Computed values

According to PBE+D3(BJ), vacancy-ordered double perovskite Cs2PbCl6 (+0.75% uniaxial strain parallel to [111]) (remark: doubtful) has a directionally averaged hole effective mass (harmonic mean) of 2.128 m₀.

At the PBEsol level, ZrCrN2 (space group P-3m1) (remark: not the ground state) shows a ρ of 6.833 g/cm³, a mean nearest-neighbor separation of 2.143 Å, a cell length a of 3.010 Å, a c-axis lattice parameter of 5.305 Å and an average nearest-neighbor distance at the 6-coordinate Cr site of 2.097 Å.

According to PBEsol, Si2As3PO14 (space group P1) has a me* of 0.49 m₀.

According to HSE06@PBE, InGaO3 (space group R-3) (+1% biaxial strain parallel to (0001)) has a calculated energy gap of 2.84 eV. Measurements on unstrained InGaO3 (β-Ga2O3 type, C2/m) find a band gap of 3.3 eV (approximate).

At the PBEsol level, 14H-SiC (space group P3m1) (P = 2.5 GPa) (remark: doubtful: the k-points may have missed a band edge, or a crossing of bands) shows a me* of 0.47 m₀. Measurements on SiC (α, wurtzite, P63mc) at ambient pressure find an electron mass of 0.6 m_e.

According to r2SCAN+D3(BJ), AgIn (space group Pm-3m) has an average volume per atom of 20.2 Å³ per atom.

At the PBE+D3(BJ) level, MgCuO2 (space group R-3m) shows a DOS within ~0.2 eV of EF of 0.792 states/eV per atom, a ⟨vF⟩ of 1.319 10⁵ m/s, a DOS spin polarization near EF of -99.74 % and a maximum local spin moment of 0.622 μB.

At the PBEsol level, brannerite-type MnV2O6 (space group C2/m) shows an average volume per atom of 10.8 Å³ per atom. Experimentally, it has a volume of 11.39 Å³/atom (diffraction).